First-principles data

[r2SCAN] Ta2WCo5 (Pmmm), at 12 GPa: longest center-to-vertex distance in the Co coordination polyhedron = 2.687 angstrom, ΔV/V0 = -4.023 %
[r2SCAN] C4H14Br2CoN2O6 (P21/c): heat of formation = -0.74 eV atom⁻¹
[r2SCAN] Au2 Cd1 Ge1 Se4 (Amm2): mean atomic volume = 26.4 Å³ per atom
[LDA+SOC] Mn2 Ni3 Pd2 (C2/m): net spin moment = 1.30 μB/atom
[r2SCAN] AgGaSO (C2) (remark: doubtful: a label or description may not fit the structure that was computed): strong-absorption onset (α = 10 μm⁻¹) = 2.975 eV, reflectance R at λ = 589 nm = 19.39 %, n(589 nm) = 2.561, extinction coefficient at 589 nm = 0.171, n(193 nm) = 2.173, extinction coefficient at 193 nm = 1.251
[HSE12s] antimony arsenide (Pmma), Pmma-ordered, unlike-pair fraction 33% (remark: doubtful): density of states within about 0.4 eV of the Fermi energy = 0.144 states/eV per atom
[r2SCAN] MgZn2Hg2Te5 (Cm): reciprocal of the direction-averaged inverse hole effective mass = 0.198 m_0
[PBEsol] Cd1 S1 Sn1 Te1 (R3m): theoretical density = 6.460 g cm⁻³, average nearest-neighbor distance ⟨dNN⟩ = 2.838 angstrom, length of lattice vector a = 8.319 angstrom, lattice parameter c = 20.11 angstrom
[r2SCAN] ordered PbSe0.5Te0.5 (Pmn21) (remark: doubtful: it includes the strain energy of another functional's geometry): heat of formation = -0.57 eV atom⁻¹
[HSE06] cotunnite-type magnesium hydride: calculated smallest valence-to-conduction band gap at the same k-point = 4.357 eV
[BEEF-vdW] Hf7 Te1 (Fm-3m): density of states within about 0.2 eV of the Fermi energy = 1.222 states/eV per atom, Voigt–Reuss–Hill shear modulus = 49.37 GPa, aggregate Young's modulus Y (VRH) = 128.5 GPa, single-crystal elastic constant C11 = 144.6 GPa, single-crystal elastic constant C12 = 89.61 GPa, single-crystal elastic constant C44 = 73.05 GPa
[MS1] Hf1 S3 Zr1 (C2/m), +2.4% uniaxial strain parallel to [100]: density of states within about 0.2 eV of the Fermi energy = 0.450 states/eV per atom
[PET-OMat-S (machine-learned potential)] ordered Cr3Sn0.5Si0.5 (P-3): bulk modulus = 199 GPa
[PBEsol] Mg2PN3 (Cmc21), -2.4% uniaxial strain along [010]: mean atomic volume = 10.7 Å³ per atom [lab value: unstrained Mg2PN3 (Cmc21): volume = 10.87 Å³/atom (diffraction)]
[r2SCAN] Au3 In2 Pd3 (Pmmm): mean atomic volume = 17.1 Å³ per atom
[LDA] C30H10F6N2O4S2 (P21/c): calculated band gap = 0.77 eV
[r2SCAN] B20 RuGe (P213), +1.5% axial strain along [001] at fixed cross-section: strong-absorption onset (α = 10 μm⁻¹) = 0.791 eV, reflectance R at λ = 589 nm = 54.45 %, n(589 nm) = 5.002, extinction coefficient at 589 nm = 2.811, n(193 nm) = 2.620, extinction coefficient at 193 nm = 2.777
[r2SCAN] Ga1 Ge1 In2 Zn2 (P1), +0.8% (001) biaxial strain: density of states within about 0.2 eV of the Fermi energy = 0.314 states/eV per atom, ΔE vs. the undeformed cell = 0.861 meV atom⁻¹, average in-plane stress (tensile positive) = 0.860 GPa
[AM05+U] RbKZnSe (F-43m): wavenumber of the lowest-lying optical phonon at the Brillouin zone centre (negative if imaginary) = 55.20 cm^-1
[r2SCAN] ordered RbPbAs0.5P0.5 (R3m): reciprocal of the direction-averaged inverse hole effective mass = 0.448 m_0
[SCAN+rVV10] In2ZnSiO4 (C2/m), +4.5% biaxial strain in the (001) plane, other dimensions held: density of states within about 0.2 eV of the Fermi energy = 0.048 states/eV per atom
[SevenNet-0 (machine-learned potential)] Ni2 Np1 Si2 (I4/mmm), +0.75% (110) biaxial strain: ΔE vs. the undeformed cell = 0.883 meV atom⁻¹, average in-plane stress (tensile positive) = 1.273 GPa
[rVV10] C14H8Hg2I4S6 (P-1), +2.25% (001) biaxial strain (remark: doubtful): reciprocal of the direction-averaged inverse hole effective mass = 1.671 m_0
[PBEsol] As2 In3 N1 (P3m1): density of states within about 0.4 eV of the Fermi energy = 0.134 states/eV per atom